## Li1 Mn1 N1 (Pmn2₁, No. 31)
SevenNet-0 (machine-learned potential) results
remark: doubtful: it relaxed to a cell whose proportions differ from the given one's by over 8%
heat of formation: -0.5 eV/atom

## 8H-SiC (P6₃mc, No. 186), (11-20) biaxial strain, ε = -2.4%
HSE results
mean atomic volume: 10 Å^3/atom
expt.: unstrained SiC (8-layer polytype, P63mc): volume = 10.34 Å³/atom (diffraction)

## ordered CuAl₀.₅Ga₀.₅Se₂ (I-4, No. 82)
HLE17 results
effective mass of electrons: 0.17 m₀

## Co1 Cr1 O6 Y2 (R-3, No. 148)
GGA-PBEsol results
magnetic moment: 0.3 μ_B/atom

## Co1 H1 O3 Sr2 (Immm, No. 71)
SevenNet-l3i5 (machine-learned potential) results
frequency of the lowest Γ-point optical mode (negative values denote imaginary frequencies): -524.5 cm⁻¹

## Al5 Pt1 Ti4 (P4/m, No. 83)
GGA-PBEsol results
mean density of states in a window of roughly ±0.2 eV centred on EF: 0.604 states/eV per atom

## ordered Hf₀.₅Ti₀.₅VN₂ (Pmm2, No. 25), uniaxially strained by +0.8% along [001]
PET-OMat-S (machine-learned potential) results
mean atomic volume: 10 Å^3/atom

## Rh1 Ru1 Ti1 Tl1 (F-43m, No. 216)
PET-OMat-S (machine-learned potential) results
heat of formation: -0.2 eV/atom

## C₇H₁₀N₂O₂ (P-1, No. 2), pressure: 2 GPa
r2SCAN+D3(BJ) results
mean atomic volume: 7 Å^3/atom
expt.: C7H10N2O2 (P-1) at ambient pressure: volume = 8.66 Å³/atom (150 K, diffraction)

## Cu1 Te3 Ti1 Tl1 (P2₁/m, No. 11)
mBEEF results
remark: doubtful: it includes the strain energy of another functional's geometry
heat of formation: -0.5 eV/atom

## Fe3PtPdNi7 (Fmmm), Fmmm order with 100% unlike pairs
PET-OMat-S (machine-learned potential) results
G_VRH: 89.95 GPa
isotropic Young's modulus in the Voigt–Reuss–Hill (VRH) scheme: 226.4 GPa
ω_max(Γ) of the simulation cell: 278.9 cm⁻¹
configurational energy (Pmm2 ordering taken as zero): -2.319 meV/atom
νH: 0.259
polycrystalline longitudinal sound velocity: 5.197 km s⁻¹

## alpha-Ga₂O₃, sheared by +6.75% between the [11-20] and [1-100] axes
r²SCAN results
computed band gap: 3.3 eV
expt.: unstrained Ga2O3 (α, corundum, R-3c): band gap = 5.1 eV

## B19 WIr, +2.4% [001] uniaxial strain, lateral dimensions fixed
GGA-PBEsol results
mean density of states in a window of roughly ±0.2 eV centred on EF: 0.667 states/eV per atom
strain energy per atom: 15.86 meV/atom
stress along the uniaxial loading direction (positive for tension): 13.82 GPa

## As1 F1 O1 (P2₁, No. 4), (010) biaxial strain, ε = +0.5%
AK13 results
harmonic average of the effective mass of holes over crystal directions: 2.141 m₀

## Ta3 Ti2 W3 (Immm, No. 71), uniaxially strained by +0.8% along [001]
PET-MAD-S 1.6 (machine-learned potential) results
mean atomic volume: 17 Å^3/atom

## Ag2 O6 P1 V1 (C2/m, No. 12), (100) biaxial strain, ε = -1%
RS-DDH results
computed band gap: 3.8 eV

## Cu2MgI4 (Cmmm)
PET-OMAD-S+D3(BJ) (machine-learned potential) results
mean atomic volume: 25 Å^3/atom

## Br1 H1 Se1 Sr1 (P6₃mc, No. 186)
N12 results
effective mass of electrons: 0.40 m₀

## S1 Se7 Sn3 Ti1 (P3m1, No. 156), (0001) biaxial strain, ε = -0.75%
rVV10 results
strain energy per atom: 1.014 meV/atom
half-trace of the in-plane stress tensor (compression negative): -0.859 GPa

## Cu1 Ni1 Y1 (Pmma, No. 51)
SCAN+rVV10 results
computed band gap: 0.0 eV

## Bi1 Hf1 Sc1 (I4/mmm, No. 139)
PET-OMAD-S (machine-learned potential) results
frequency of the lowest Γ-point optical mode (negative values denote imaginary frequencies): 64.57 cm⁻¹

## Br5 Cl1 Cs2 Ti1 (I4mm, No. 107)
r²SCAN results
heat of formation: -1.9 eV/atom

## S1 Zn1 (P6₃mc, No. 186), uniaxially strained by +2.25% along [1-100]
GGA-PBEsol results
mean atomic volume: 19 Å^3/atom
expt.: unstrained S1 Zn1 (16-layer polytype, P63mc): volume = 19.78 Å³/atom (diffraction)

## paramelaconite (Cu₄O₃), (110) plane strained biaxially by -2.4%, remaining dimensions unchanged
GGA-PBEsol results
remark: doubtful
strain energy per atom: 14.79 meV/atom
half-trace of the in-plane stress tensor (compression negative): -8.888 GPa

## C2H4O2SSe (Pc), at 1.5 GPa
r2SCAN+D3(BJ) results
computed band gap: 3.2 eV

## Al5Zn (Pmma)
HSE12s results
mean density of states in a window of roughly ±0.4 eV centred on EF: 0.349 states/eV per atom

## C₆H₄Br₂O₂Se (Pc, No. 7), pressure: 1.5 GPa
r2SCAN+D3(BJ) results
mean atomic volume: 13 Å^3/atom
expt.: C6H4Br2O2Se (Pc) at ambient pressure: volume = 13.96 Å³/atom (120 K, diffraction)

## ordered Ba₀.₇₅Ca₀.₂₅TaIr (I4mm, No. 107), uniaxially strained by +1.6% along [100]
GGA-PBEsol results
mean density of states in a window of roughly ±0.4 eV centred on EF: 0.842 states/eV per atom
strain energy per atom: 2.327 meV/atom
stress along the uniaxial loading direction (positive for tension): 1.734 GPa

## Ag3 C6 Fe1 N6 (P-31m, No. 162)
GGA-PBEsol results
mean density of states in a window of roughly ±0.4 eV centred on EF: 0.394 states/eV per atom
spin polarization around the Fermi energy: -50.05 %
highest spin moment of any atom: 0.631 Bohr magnetons

## Bi3 Li4 Sb1 Sr4 (I4mm, No. 107), +1.5% [100] uniaxial strain, lateral dimensions fixed
r²SCAN results
harmonic average of the effective mass of holes over crystal directions: 0.234 m₀
strain energy per atom: 1.385 meV/atom
stress along the uniaxial loading direction (positive for tension): 0.992 GPa

## IrSi (Pm-3m), on the lattice of CoSi
r2SCAN+SOC results
computed band gap: 0.0 eV

## Ba1 Bi2 Ca4 O2 (Pmm2, No. 25)
GGA-PBEsol results
remark: doubtful: the gap is so narrow that the bands may be inverted
harmonic average of the effective mass of holes over crystal directions: 0.159 m₀